First-principles data

CaKAs in P4/nmm by TASK (remark: doubtful) → hole mass (harmonic mean over directions) 3.307 m_e
tetragonal strontium titanate in I4/mcm, Y substituting for Ti, substitution level 1/8 by HSE06 hybrid DFT → calculated widest gap near the Fermi level 3.134 eV, calculated gap between filled and empty levels 0.000 eV, largest spin moment on one atom 0.093 μB [experiment: undoped SrTiO3 (perovskite, I4/mcm): band gap 3.22 eV (single crystal, 8 K, photoluminescence)]